First-principles data

NaCl-type tin selenide / LDA / average volume per atom: 25.5 Å3/atom; vs lab value: volume = 27.27 Å³/atom (diffraction)
Ba₂TiSnO₆ (P4/mmm, tetragonal), under biaxial strain of +1.6% in the (001) plane / optB88-vdW / strain energy per atom: 6.245 meV atom⁻¹ / average in-plane stress (σxx + σyy)/2 (tensile > 0): 4.672 GPa
wurtzite cadmium selenide (P6₃mc, hexagonal) / r²SCAN+rVV10 / c33: 84.12 GPa / c44: 12.03 GPa / νH: 0.382 / polycrystalline longitudinal sound velocity: 3.616 km s⁻¹ / transverse wave speed cT in a polycrystalline solid: 1.583 km s⁻¹ / Debye temperature from elastic constants: 174.1 K; vs lab value: C33 = 83.6 GPa (single crystal, 298 K), C44 = 13.15 GPa (single crystal, 298 K), Poisson's ratio = 0.37, longitudinal speed of sound = 3.57 km/s (single crystal, low temperature, resonant Brillouin scattering), transverse speed of sound = 1.54 km/s (300 K), Debye temperature = 181.7 K (at 0 K)
antifluorite magnesium germanide (Fm3̄m, cubic) / PBE / average volume per atom: 22.1 Å3/atom
zirconia (ZrO₂) (P4₂/nmc, tetragonal), ε_[001] = -0.5%, uniaxial / GW (G₀W₀@LDA) / calculated band gap: 5.69 eV; vs lab value: unstrained ZrO2 (tetragonal, P42/nmc): band gap = 5.8 eV
NbMoSe₄ (Pmma, orthorhombic), at 2 GPa / rVV10 / average volume per atom: 21.2 Å3/atom
cubic mercury telluride (F4̄3m, cubic), ε_[001] = +2.4%, uniaxial / PBEsol / density: 7.839 g/cm^3 / average distance from each atom to its closest neighbor: 2.827 Å / d_min(Hg–first shell): 2.827 Å / longest center-to-vertex distance in the Hg coordination polyhedron: 2.827 Å / mean strain normal to the load axis: -0.977 %; vs lab value: unstrained HgTe (F-43m): density = 8.17 g/cm³
magnesium orthogermanate (Mg₂GeO₄) (P3̄m1, trigonal), ε_[112̄0] = -1.6%, uniaxial / rigid-ion Morse (force field) / strain energy per atom: 0.881 meV atom⁻¹ / uniaxial stress (tension positive): -1.573 GPa
Nb₃HfO₈ (Immm, orthorhombic) / r²SCAN+rVV10 / mean density of states in a window of roughly ±0.4 eV centred on EF: 0.282 states/eV per atom / E − E(Cmmm ordering): -41.21 meV atom⁻¹
BaGdMn₂O₅ (P4/mmm, tetragonal) / PBE+U / average volume per atom: 13.9 Å3/atom
Pd₅In₃ (Pbam, orthorhombic) / PET-OMat-S (machine-learned potential) / formation energy: -0.53 eV/atom
BaCaOSe (P4/mmm, tetragonal), at 3 GPa / GLLB-SC / calculated lowest direct band-gap energy E_dir: 3.832 eV
Sr₂HfSnO₆ (P4/mmm, tetragonal), at 6 GPa / PET-MAD-S 1.6 (machine-learned potential) / average volume per atom: 13.2 Å3/atom
NbZrO₄ (Pc, monoclinic) / PBE (remark: doubtful: it includes the strain energy of another functional's geometry) / formation energy: -2.90 eV/atom
Li₂MgSi₂O₆ (R3̄, rhombohedral), at 12 GPa / PBE / average volume per atom: 8.2 Å3/atom
Cd₄S₃Te (Amm2, orthorhombic), +3% (010) biaxial strain, out-of-plane dimension fixed / PBE / average distance from each atom to its closest neighbor: 2.651 Å / d_min(S–first shell): 2.593 Å / longest center-to-vertex distance in the S coordination polyhedron: 2.698 Å